At the r2SCAN meta-GGA level, ordered Hf0.5Zr0.5Zn2 (space group Immm, No. 71) shows a lattice constant a of 4.269 Å, a lattice constant b of 6.368 Å, a lattice constant c of 7.397 Å, a density of 8.774 g/cm³, a mean distance to the nearest neighbour of 2.613 Å and a shortest distance between two atoms of 2.466 Å. At the r2SCAN meta-GGA level, AuHf (space group P4/nmm, No. 129) shows a lattice constant a of 3.484 Å and a lattice constant c of 6.324 Å. As measured, AuHf (P4/nmm) has a = 3.46 Å (TiCu type (B11)). According to r2SCAN meta-GGA, silicon substituting for carbon in rock-salt tantalum(IV) carbide (1 of 27 replaced) has a lattice constant a of 4.490 Å, a mean distance from the doped site to its 6 nearest neighbours of 2.410 Å and a change in volume per atom of 1.847 %. According to r2SCAN meta-GGA, Ag substituting for Pd in Zr2PtPdAl2 (space group P-6m2) (1 in 6) (remark: doubtful: the cells may differ in a second way, such as a distortion that only some of them made, so their differences needn't come from the stated change) has a lattice constant a of 4.507 Å, a lattice constant c of 5.944 Å, a mean distance from the doped site to its 11 nearest neighbours of 2.945 Å and a change in volume per atom of 1.173 %. At the r2SCAN meta-GGA level, La2AuZnSi2 (space group P-6m2, No. 187) shows a lattice constant a of 4.278 Å, a lattice constant c of 8.771 Å, a density of 7.122 g/cm³, a mean distance to the nearest neighbour of 2.739 Å and a shortest distance between two atoms of 2.470 Å. At the r2SCAN meta-GGA level, bismuth substituting for mercury in SrHgO2 (space group R-3m, No. 166) (1 of 7 replaced) shows a lattice constant a of 3.854 Å, a lattice constant c of 19.05 Å, a mean distance from the doped site to its 2 nearest neighbours of 2.075 Å and a change in volume per atom of 0.302 %. At the r2SCAN meta-GGA level, tricesium arsenide (Cs3As) (space group P6_3cm, No. 185) shows a lattice constant a of 10.85 Å and a lattice constant c of 11.25 Å. As measured, it has a = 10.783, c = 11.147 Å (single crystal, 293 K, single-crystal X-ray diffraction). According to r2SCAN meta-GGA, germanium substituting for gallium (next to 1 Ga and 3 Pt) in Y3PtGa3 (space group P-1, No. 2) (1 of 12 replaced) has a lattice constant a of 4.328 Å, a lattice constant b of 5.748 Å, a lattice constant c of 13.57 Å, a mean distance from the doped site to its 4 nearest neighbours of 2.660 Å and a change in volume per atom of -0.173 %.